Simulation summary

titanium palladium gallium antimonide (Ti2Pd2GaSb) (I-42d, No. 122), niobium atom occupying a titanium lattice site, 12.5% Nb
functional: r2SCAN meta-GGA
lattice parameter a: 6.076 Å
unit-cell parameter c: 12.14 Å
average nearest-neighbor distance at the 10-coordinate dopant site: 2.882 Å
ΔV_atom/V_atom: 0.465 %

nickel gallium oxide (Ni2GaO4) (I4_1/amd, No. 141), copper atom occupying a nickel lattice site, 1 in 8
functional: r2SCAN meta-GGA
remark: doubtful
lattice parameter a: 5.792 Å
unit-cell parameter c: 8.221 Å
average nearest-neighbor distance at the 6-coordinate dopant site: 1.994 Å
ΔV_atom/V_atom: 0.380 %

Ti-Mo-Cu compound Ti4MoCu3 (P4/mmm, No. 123), niobium atom occupying a molybdenum lattice site, 1 in 4
functional: r2SCAN meta-GGA
lattice parameter a: 3.142 Å
unit-cell parameter c: 12.04 Å
average nearest-neighbor distance at the 8-coordinate dopant site: 2.724 Å
ΔV_atom/V_atom: 0.639 %

tantalum niobium antimonide (TaNb14Sb) (P4/mmm, No. 123)
functional: r2SCAN meta-GGA
lattice parameter a: 6.631 Å
unit-cell parameter c: 6.641 Å

wurtz-stannite HgCu2SiS4, germanium atom occupying a mercury lattice site, 1 in 4
functional: r2SCAN meta-GGA
lattice parameter a: 7.761 Å
lattice constant b: 6.374 Å
unit-cell parameter c: 6.223 Å
average nearest-neighbor distance at the 4-coordinate dopant site: 2.600 Å
ΔV_atom/V_atom: 0.128 %

TaVO5 (Pnma), Al substituting for V, 1 in 4
functional: r2SCAN meta-GGA
lattice parameter a: 11.94 Å
lattice constant b: 5.556 Å
unit-cell parameter c: 6.979 Å
average nearest-neighbor distance at the 4-coordinate dopant site: 1.741 Å
ΔV_atom/V_atom: 0.512 %

Sc2PtPd, (110) film, about 9 Å thick
functional: DFT (PBEsol)
lattice parameter a: 4.612 Å
lattice constant b: 6.522 Å
mean nearest-neighbor separation: 2.727 Å
vertical distance between the top and bottom atoms: 6.973 Å

L12 Fe3Ge
functional: DFT (PBEsol)
lattice parameter a: 3.584 Å
measured: a = 3.66 Å (cubic L1_2 (ε1))

BiNa2SbO4 (C2, No. 5), fluorine atom occupying an oxygen lattice site (3-fold site), 1 in 16
functional: r2SCAN meta-GGA
lattice parameter a: 7.546 Å
lattice constant b: 7.243 Å
unit-cell parameter c: 5.844 Å
average nearest-neighbor distance at the 3-coordinate dopant site: 2.300 Å
ΔV_atom/V_atom: -0.372 %

Hg2Cd2S3Te (Pm, No. 6), gallium atom occupying a mercury lattice site (next to 3 S and 1 Te), 1 in 8
functional: r2SCAN meta-GGA
lattice parameter a: 6.990 Å
lattice constant b: 4.325 Å
unit-cell parameter c: 7.375 Å
ΔV_atom/V_atom: -0.581 %

calcium zinc aluminum germanide (Ca3ZnAl3Ge2) (P31m, No. 157)
functional: r2SCAN meta-GGA
lattice parameter a: 7.039 Å
unit-cell parameter c: 4.363 Å

Mg-Ti-Au compound MgTiAu4 (Cmmm, No. 65)
functional: r2SCAN meta-GGA
lattice parameter a: 4.839 Å
lattice constant b: 8.682 Å
unit-cell parameter c: 4.862 Å
mass per unit volume: 13.98 g/cc
mean nearest-neighbor separation: 2.789 Å
shortest interatomic distance d_min: 2.771 Å

AgAlS2 (P3m1), Ca substituting for Ag, 1 in 9
functional: r2SCAN meta-GGA
lattice parameter a: 3.530 Å
unit-cell parameter c: 7.010 Å
average nearest-neighbor distance at the 4-coordinate dopant site: 2.678 Å
ΔV_atom/V_atom: 3.097 %

TaTi3C2As2 (P3m1, No. 156), nitrogen atom occupying a carbon lattice site (next to 6 Ti), 1 in 8
functional: r2SCAN meta-GGA
lattice parameter a: 3.246 Å
unit-cell parameter c: 11.81 Å
average nearest-neighbor distance at the 6-coordinate dopant site: 2.181 Å
ΔV_atom/V_atom: -0.396 %

Zn2BiVO6 (P-1)
functional: HSE06 hybrid DFT
lattice parameter a: 5.782 Å
lattice constant b: 6.865 Å
unit-cell parameter c: 6.950 Å
measured: a = 5.729 Å (powder XRD, on the paper's own axes)

Ti (P6/mmm), Ge substituting for Ti (14-fold site), 1 in 36
functional: r2SCAN meta-GGA
lattice parameter a: 4.561 Å
unit-cell parameter c: 2.805 Å
average nearest-neighbor distance at the 14-coordinate dopant site: 2.949 Å
ΔV_atom/V_atom: -0.957 %